DFT results

compound & space group & case & functional & remark & result & measured \\
\hline
monoclinic PtAl$_{7}$ intermetallic & No. 10 & - & SG4 & - & V/N 15.5 Å^3/atom & - \\
RbNa2As & R-3m & - & HSE & - & V/N 31.4 Å^3/atom & - \\
Hf3ZnAl3Si2 & P-62m & - & mTASK & - & N(E) within ~0.2 eV of E$_{F}$ 0.460 states/eV per atom & - \\
Hf3TaPd2 & P4mm & - & r2SCAN+rVV10 & - & E$_{form}$ -0.41 eV atom⁻¹ & - \\
Ag$_2$BeGeSe$_4$ & I$\bar{4}$, no. 82 & - & SCAN+rVV10 & - & directional harmonic mean hole mass ⟨1/m$_{h}$*⟩⁻¹ 0.305 m_0 & - \\
Sc3In3BN7 & R3m & - & GGA-PBEsol & - & electron band mass 0.36 m_0 & - \\
rhombohedral LiNbO$_{3}$ & No. 161 & ε$_{biax}$ = +1% in the (0001) plane & r²SCAN & without LO-TO splitting & highest Γ-point phonon frequency 885 cm⁻¹ & unstrained LiNbO3 (R-3): highest zone-centre phonon = 738 cm⁻¹ (powder, Raman scattering) \\
PbRaLi₂Se₄ & I4̄2m & in the Li₂RaGeSe₄ lattice & r²SCAN & doubtful & direction-averaged optical dielectric constant 6.346; long-wavelength index of refraction (isotropic average) 2.519 & - \\
Cd3Pt4Cu & I4/mmm & - & HSE & - & V/N 16.2 Å^3/atom & - \\
orthorhombic Sn$_{2}$F$_{3}$Cl & No. 63 & - & r²SCAN & doubtful: two programs disagree under PBEsol & lattice parameter c 8.774 Å; avg. NN distance at the Cl site (15 neighbors) 3.588 Å & - \\
monoclinic TiTa$_{5}$ intermetallic & No. 12 & - & HSE & - & computed E$_{g}$ 0.00 eV & - \\
Cs2SrMgBr6 & Fm-3m & - & r2SCAN+rVV10 & doubtful & directional harmonic mean hole mass ⟨1/m$_{h}$*⟩⁻¹ 1.330 m_0 & - \\
rhombohedral ordered In$_{0.75}$Ga$_{0.25}$P & No. 160 & - & HLE17 & - & computed E$_{g}$ 0.86 eV & In0.75Ga0.25P (P63mc): band gap = 1.6 eV (nanostructure, 10 K, photoluminescence assigned to band-to-band emission) \\
tetragonal Ru$_{2}$CuNi intermetallic & No. 99 & lattice parameters set to Ru$_{2}$PtNi values & r²SCAN & - & e-ph resistivity at 300 K (I ∥ ab) 16.59 μΩ-cm; phonon-limited resistivity along the c axis at 300 K 24.48 μΩ-cm; λ$_{e}$-ph 0.513; electronic mean free path at T = 300 K 4.042 nm & - \\
rhombohedral RbBaSrO$_{6}$I & No. 146 & - & r²SCAN & - & Voigt–Reuss–Hill shear modulus 24.00 GPa; modulus of elasticity (Hill average) 61.87 GPa; elastic constant C$_{11}$ 81.98 GPa; elastic constant C$_{12}$ 19.47 GPa; elastic constant C$_{13}$ 34.95 GPa & - \\
orthorhombic LuTi$_{2}$AlGa$_{3}$ intermetallic & No. 42 & - & GGA-PBEsol & - & V/N 16.9 Å^3/atom & - \\
rhombohedral ordered Hf$_{0.5}$Zr$_{0.5}$As$_{0.5}$P$_{0.5}$ & No. 160 & - & r²SCAN & - & V/N 19.1 Å^3/atom & - \\
tetragonal ordered Ge$_{0.375}$Si$_{0.625}$ & No. 115 & ε$_{biax}$ = +1.2% in the (110) plane & HSE & - & computed minimum direct band gap 1.192 eV & - \\
monoclinic RbTlPdF$_{3}$Br & No. 6 & (001) biaxial strain, ε$_{∥}$ = +2%, ε$_{⊥}$ = 0 & vdW-DF & - & strain energy per atom 2.846 meV per atom; average in-plane stress (σ$_{xx}$ + σ$_{yy}$)/2 (tensile > 0) 0.861 GPa & - \\
hexagonal ordered Zr$_{0.5}$Hf$_{0.5}$N & No. 187 & lattice parameters set to ZrMoN$_{2}$ values & LDA & - & N(E) within ~0.2 eV of E$_{F}$ 0.301 states/eV per atom; mean Fermi velocity ⟨v$_{F}$⟩ 5.211 10⁵ m/s & - \\
GaSeI & P21/m & - & SevenNet-0+D3(BJ) (machine-learned potential) & - & Voigt–Reuss–Hill shear modulus 7.52 GPa; modulus of elasticity (Hill average) 19.40 GPa; isotropic Poisson ratio (VRH) 0.290 & - \\
monoclinic silver lithium cadmium oxide (AgLiCdO$_{2}$) & No. 12 & - & MGGAC & doubtful & directional harmonic mean hole mass ⟨1/m$_{h}$*⟩⁻¹ 0.380 m_0 & - \\
tetragonal tungsten titanium carbide (W$_{2}$TiC$_{3}$) & No. 139 & - & GGA-PBEsol & - & N(E) within ~0.2 eV of E$_{F}$ 0.404 states/eV per atom; Voigt–Reuss–Hill shear modulus 207.9 GPa; modulus of elasticity (Hill average) 518.9 GPa; elastic constant C$_{11}$ 636.2 GPa; elastic constant C$_{12}$ 284.6 GPa; elastic constant C$_{13}$ 123.8 GPa & - \\
monoclinic ordered Al$_{1.5}$In$_{0.5}$S$_{3}$ & No. 8 & ε$_{biax}$ = +3% in the (001) plane & r2SCAN+D4 & without LO-TO splitting & highest Γ-point phonon frequency 507 cm⁻¹ & - \\
cubic MnFeSn$_{2}$ intermetallic & No. 225 & - & r²SCAN & without LO-TO splitting & highest Γ-point phonon frequency 148 cm⁻¹ & - \\
rhombohedral AgBiSTe & No. 160 & lattice parameters set to NaBiSTe values & DSH & - & computed E$_{g}$ 1.08 eV & - \\
Rb2ZrBr6 & I4/m & - & r²SCAN & - & computed minimum direct band gap 3.168 eV & - \\
cubic CuBC$_{4}$N$_{4}$ & No. 215 & - & HSE & - & computed E$_{g}$ 4.82 eV & - \\
trigonal ordered Ge$_{0.75}$Sn$_{0.25}$ & No. 156 & - & GGA-PBEsol & without LO-TO splitting & highest Γ-point phonon frequency 267 cm⁻¹ & - \\
CrB-type YCo & - & - & PBEsol+DMFT & - & computed E$_{g}$ 0.00 eV & - \\
monoclinic ordered PtGeTe$_{0.5}$S$_{0.5}$ & No. 4 & under 10 GPa pressure & AM05 & - & V/N 17.7 Å^3/atom & - \\
rhombohedral scandium yttrium oxide (Sc$_{3}$YO$_{6}$) & No. 148 & - & r²SCAN & - & unit cell dimension a 9.045 Å; lattice parameter c 10.79 Å; theoretical density 4.167 g/cm3; mean nearest-neighbour distance 2.070 Å; Y–neighbour distance averaged over the 6 closest atoms 2.213 Å & - \\